DFT results

Calculations on titanium tantalum silicide (TiTaSi2) in P4/mmm, #123 with LDA yield an average volume per atom of 14.5 Å^3/atom.

With GGA-PBEsol, we obtain for zinc blende BeS in F-43m, #216 a Hill-averaged shear modulus GH of 66.16 GPa, a VRH Young's modulus of 161.8 GPa, an elastic stiffness coefficient c11 of 160.3 GPa, an elastic stiffness coefficient c12 of 65.71 GPa and an elastic stiffness coefficient c44 of 82.84 GPa.

Calculations on lead mercury telluride (Pb2HgTe3) in P-3m1, #164 with PET-OMAD-S (machine-learned potential) yield a formation energy from the elements of -0.25 eV atom⁻¹.

As measured, unstrained GeTe (distorted rock salt, R3m) has a band gap of 0.6 eV. Calculations on α-GeTe in R3m, #160 ((0001) plane strained biaxially by +2%) with revPBE yield a calculated energy band gap of 0.63 eV.

With GGA-PBE, we obtain for HfSiC2 in P-4m2 (-3% uniaxial strain along [100], other dimensions held) an E(ε) − E(0) of 13.14 meV per atom and an axial stress under uniaxial loading (tensile positive) of -10.20 GPa.

In experiments on Ag (P63/mmc) at ambient pressure, the volume is 18.04 Å³/atom (diffraction). With LDA, we obtain for 4H-Ag in P63/mmc (at 7.5 GPa) an average volume per atom of 15.5 Å^3/atom.

Experiment gives unstrained CSi (3C, F-43m) a smallest direct gap of 6.0 eV (298 K). With GW (G₀W₀@PBE), we obtain for 3C-CSi in F-43m, #216 (+2% strain along [110], no Poisson relaxation) a calculated lowest direct band-gap energy E_dir of 5.403 eV.

With GGA-PBEsol, we obtain for TaHfC2 in P-3m1 a formation energy from the elements of -0.41 eV atom⁻¹.

Experimentally, BeTe (F-43m) has a smallest direct gap of 4.2 eV. With PBEsol+D3, we obtain for beryllium telluride (BeTe) in F-43m, #216 a calculated lowest direct band-gap energy E_dir of 3.594 eV.

In experiments on unstrained OZn (wurtzite, P63mc), the hole mass is 0.59 m_e. With GGA-PBEsol, we obtain for wurtzite OZn in P6_3mc, #186 ((0001) plane strained biaxially by +3.6%) a hole conductivity effective mass (directional harmonic mean) of 0.371 m_e, an E(ε) − E(0) of 19.34 meV per atom and a mean in-plane stress (negative in compression) of 7.026 GPa.

With GGA-PBEsol, we obtain for Ge2SiTa in R-3m, #166 a Debye temperature from elastic constants of 317.3 K.

Experimentally, TiC (Fm-3m) has a volume of 10.13 Å³/atom (diffraction). Calculations on rock-salt TiC in Fm-3m with GGA-PBE yield an average volume per atom of 10.2 Å^3/atom.